ZnCdTe2 [P3m1] was studied in LDA, where its calculated band gap equals 0.00 eV.
Within PBEsol, Na4TlI5 [Immm] is found to have a volume of 34.7 Å³ per atom.
Within r2SCAN, AgCuZnTiSe4 [I-4] is found to have a density of 5.321 g/cm³, a mean distance to the nearest neighbour of 2.450 Å, a lattice constant a of 5.762 Å, a lattice constant c of 11.29 Å and a mean distance from the Ti site to its 4 nearest neighbours of 2.419 Å.
Nb2Ni2SiGe [Imma] was studied in WC, where its density of states within about 0.4 eV of the Fermi level equals 0.712 states/eV per atom.
GaAl3N4 [P3m1] (15 GPa) was studied in r2SCAN (remark: without LO-TO splitting), where its highest zone-center phonon equals 892 cm⁻¹.
Al4As3Sb [Pmm2] (at 4.5 GPa) was studied in r2SCAN, where its lowest optical phonon at the zone centre (negative if imaginary) equals 68.08 cm⁻¹, its mean lattice thermal conductivity at 300 K equals 50.89 W/(m K) and its mean lattice thermal conductivity at 300 K with a single isotope of each element equals 51.57 W/(m K).
Within HSE06, cubic antiperovskite Ca3GeO (2 GPa) is found to have a volume of 20.5 Å³ per atom. In the lab, Ca3GeO (Pm-3m) at ambient pressure shows a volume of 21.14 Å³/atom (diffraction).
NbRh [P4/mmm] was studied in HSE06, where its lowest optical phonon at the zone centre (negative if imaginary) equals 157.7 cm⁻¹.
W2Al [I4/mcm] was studied in r2SCAN, where its lattice constant a equals 6.065 Å, its lattice constant c equals 4.981 Å, its density equals 14.31 g/cm³, its mean distance to the nearest neighbour equals 2.569 Å and its mean distance from Al to its 10 nearest neighbours equals 2.585 Å.
Cu2GeS3 [Cmc21] was studied in PBEsol, where its lowest optical phonon at the zone centre (negative if imaginary) equals 61.92 cm⁻¹, its mean lattice thermal conductivity at 300 K equals 9.818 W/(m K) and its mean lattice thermal conductivity at 300 K with a single isotope of each element equals 9.944 W/(m K). As measured, Cu2GeS3 (phase not stated) has a thermal conductivity of 1.2 W/(m K) (300 K, with excess Ge).
Within AM05, Ti2Ag [I4/mmm] is found to have a formation energy of -0.07 eV per atom. Experiment gives it a formation enthalpy of -6.901 kJ/mol (powder, direct synthesis calorimetry).
Within PBEsol, MgCdTe2 [P-4m2] (+1.2% biaxial strain in the (001) plane) is found to have a volume of 34.1 Å³ per atom.
Ni3Ag [Pm-3m] was studied in HSE06, where its formation energy equals 0.25 eV per atom.
Within PBEsol, Cd5Ag [P-6m2] (cell parameters taken from Au5Ag) is found to have a resistivity from phonons at 300 K (in the basal plane) of 4.224 μΩ cm, a resistivity from phonons at 300 K (along c) of 3.865 μΩ cm, an electron-phonon coupling constant λ of 0.196 and an electrons' mean free path at 300 K of 30.72 nm.
Within PBEsol, V6Pd2CuAu [Amm2] is found to have a density of states within about 0.2 eV of the Fermi level of 0.849 states/eV per atom.
Within HISS, Ga3Al2N4P [Cm] is found to have a calculated band gap of 1.94 eV.
Within PBEsol, VMoIrCu [Pmmm] is found to have a volume of 13.3 Å³ per atom.
Within MS-PBEl, Zr2MoAu [Fm-3m] (ε_biax = +1% in the (001) plane) is found to have a density of states within about 0.2 eV of the Fermi level of 0.796 states/eV per atom, a mean Fermi velocity of 4.054 10⁵ m/s, an energy relative to the unstrained cell of 1.913 meV/atom and a mean in-plane stress, positive in tension of 1.773 GPa.
SrSnTe2 [R-3m] was studied in PET-MAD-S 1.6 (machine-learned potential), where its volume equals 35.2 Å³ per atom.
Na2S [P42/mnm] was studied in PBEsol (remark: without LO-TO splitting), where its highest zone-center phonon equals 253 cm⁻¹.
Within r2SCAN, BaSrHf2O6 [R3] (+0.75% shear strain between [0001] and [11-20]) is found to have a static dielectric constant of 13.1.
Within LDA, LiScAlBiO6 [R3] (+1.5% uniaxial strain along [1-100]) is found to have a calculated smallest direct gap of 1.388 eV.
Mg3Ta2O8 [R-3m] was studied in PBEsol, where its electron effective mass equals 0.44 electron masses.
2H-TaS2 [P63/mmc] (-3% biaxial strain in the (0001) plane) was studied in rev-vdW-DF2, where its volume equals 18.0 Å³ per atom. In experiments on unstrained TaS2 (P63/mmc), the volume is 19.18 Å³/atom (diffraction).